Simulation summary

When Zn₂GaSbN₄ (space group Pmn2₁) is calculated with r²SCAN+D4, the density is 6.39 g/cm³ and the energy above competing phases is 8 meV/atom.

When V₃RuOs₂Be₂ (space group C2) is calculated with DFT-PBE, the net magnetic moment is 0.0 μB/atom.

When CoBeSi (space group Imm2) is calculated with DFT-r2SCAN, the largest atomic moment is 0.60 μB, the magnetisation is 0.00 T, the size of the spin polarisation at Fermi level is 0.0 % and the lead of parallel spins over the best other order is -7 meV per magnetic atom.

We ran r²SCAN+U on Li₂Ni₃RuO₈ (space group P1̄) and found that its density is 4.98 g/cm³ and its energy above competing phases is 81 meV/atom.

When Ba₂NH (space group R3̄m) is calculated with DFT-r2SCAN, the volume is 24 Å³/atom. Experimentally, it has a volume of 23.97 Å³/atom (293 K, diffraction).

We ran r²SCAN+rVV10 on VMoO₄F₃ (space group Cmc2₁) and found that its volume is 13 Å³/atom.

We ran DFT-r2SCAN on Cs₈LaFe (space group P3̄m1) and found that its density is 2.43 g/cm³, its energy above competing phases is 156 meV/atom, its cohesive energy is 1.25 eV/atom and its states at Fermi level is 1.04 per eV per atom.

We ran DFT-r2SCAN on TiMnAs (space group P4/nmm) and found that its formation energy is -0.7 eV/atom.